PET-OMat-S (machine-learned potential) predicts that Sc3Li2NaN3Cl3 in Cm, monoclinic (under biaxial strain of +2.4% in the (010) plane) has a volume per atom of 15.9 Å³/atom.

SevenNet-0 (machine-learned potential) predicts that Pb2Si3C3Sn2 in R3m has a volume per atom of 18.8 Å³/atom.

In the lab, unstrained Bi2MnTe4 (R-3m) shows a volume of 31.69 Å³/atom (diffraction). PBE+D3(BJ) gives Bi2MnTe4 in R-3m, rhombohedral (under uniaxial strain of -1.5% in the [11-20] direction) a volume per atom of 30.3 Å³/atom.

In experiments on unstrained SrRuO3 (Pnma), the volume is 12.08 Å³/atom (diffraction). PET-OMat-S (machine-learned potential) predicts that tetragonal perovskite SRO in I4/mcm, tetragonal (under uniaxial strain of +3% in the [001] direction) has a volume per atom of 12.5 Å³/atom.

Measurements on Bi2DyO4Cl (P4/mmm) find a volume of 16.52 Å³/atom (diffraction). SevenNet-l3i5 (machine-learned potential) gives Bi2DyO4Cl in P4/mmm, tetragonal a volume per atom of 17.2 Å³/atom.

DFT-PBEsol gives ordered Sc0.75In0.25N in C2/m, monoclinic (C2/m-ordered, unlike-pair fraction 46%) a volume per atom of 11.6 Å³/atom.

Experimentally, ZrH2 (I4/mmm) has a volume of 9.25 Å³/atom (diffraction). DFT-PBEsol gives δ-zirconium dihydride in Fm-3m, cubic a volume per atom of 9.0 Å³/atom.

DFT-PBE gives Mg2Sb in Fm-3m a volume per atom of 27.8 Å³/atom.

DFT-PBEsol gives CdBe3O4 in Pm, monoclinic a volume per atom of 9.5 Å³/atom.

PET-MAD-S 1.6 (machine-learned potential) gives Hg3Pb3S2Se4 in P4mm, tetragonal a volume per atom of 26.1 Å³/atom.

MACE-MPA-0 (machine-learned potential) predicts that TaWTi6C8 in P2/m (-0.75% uniaxial strain along [010]) has a volume per atom of 10.3 Å³/atom.

LAK gives SiGe3 in P-4m2 a volume per atom of 23.2 Å³/atom.

MACE-MPA-0 (machine-learned potential) gives Nb3TaAsP3 in Pmm2, orthorhombic a volume per atom of 16.0 Å³/atom.

WC predicts that Ag2NiSn in F-43m (-0.5% uniaxial strain along [001]) has a volume per atom of 16.5 Å³/atom.

Experiment gives unstrained TiO2 (P42/mnm) a volume of 10.38 Å³/atom (diffraction). PET-OMat-S (machine-learned potential) gives titania(B) in C2/m, monoclinic (under uniaxial strain of -1% in the [010] direction) a volume per atom of 12.2 Å³/atom.

PET-OMAD-S (machine-learned potential) gives InGaSeTe in Fmmm (+1.5% uniaxial strain along [010]) a volume per atom of 27.0 Å³/atom.